Simulation summary

| compound | space group | case | functional | result | experiment |
|---|---|---|---|---|---|
| BaCaSeTe | #160 | - | PET-MAD-S 1.6 (machine-learned potential) | elastic constant C44 30.55 GPa; Poisson's ratio (Hill average) 0.262; longitudinal speed of sound in a polycrystal 3.873 km/s; transverse speed of sound in a polycrystal 2.199 km/s; elastic Debye temperature 224.2 K | - |
| SeOI2 | Pmmn | - | GW (G0W0 from HSE06) | calculated smallest direct gap 2.360 eV | - |
| Hg2PoTe | #123 | +3% axial strain in the [110] direction | PET-MAD-S 1.6 (machine-learned potential) | energy relative to the unstrained cell 2.956 meV/atom; uniaxial stress, positive in tension 0.926 GPa | - |
| Hf2CoAl3 | #194 | - | rSCAN | density of states within about 0.4 eV of the Fermi level 0.603 states/eV per atom; spin polarisation near the Fermi level 20.50 %; largest spin moment on one atom 1.113 μB | - |
| In2Ga3As2Sb3 | #160 | - | HSE06 hybrid DFT | calculated band gap 0.00 eV | - |
| Heusler Co2MnGa | #225 | -2.4% axial strain along [110] at fixed cross-section | r2SCAN meta-GGA | magnetic moment 1.06 μB/atom | unstrained Co2MnGa (L21 full Heusler (Cu2MnAl type), Fm-3m): saturation moment per atom = 1.012 μB (magnetometry) |
| Rb3NbO4 | I-42m | - | DFT (PBEsol) | electron effective mass 0.57 m_e | - |
| Co2P | I4/mmm | - | DFT-LDA | volume 10.8 Å³/atom | Co2P (Pnma): volume = 10.92 Å³/atom (diffraction) |
| MnRh2Ge4 | #123 | - | r2SCAN meta-GGA | density 8.831 g/cm³; mean distance to the nearest neighbour 2.559 Å; lattice constant a 4.230 Å; lattice constant c 5.793 Å; mean distance from the Ge site to its 12 nearest neighbours 2.763 Å | - |
| Cs3TaSe4 | I-42m | - | HSE06 hybrid DFT | formation energy -1.22 eV/atom | - |
| Pt3Sn | #225 | - | DFT-LDA | density of states within about 0.2 eV of the Fermi level 0.472 states/eV per atom; mean Fermi velocity 7.473 10⁵ m/s | - |
| C34H16 | P21/c | -1.5% biaxial strain in the (001) plane | HSE06+D3 | electron effective mass 1.21 m_e | - |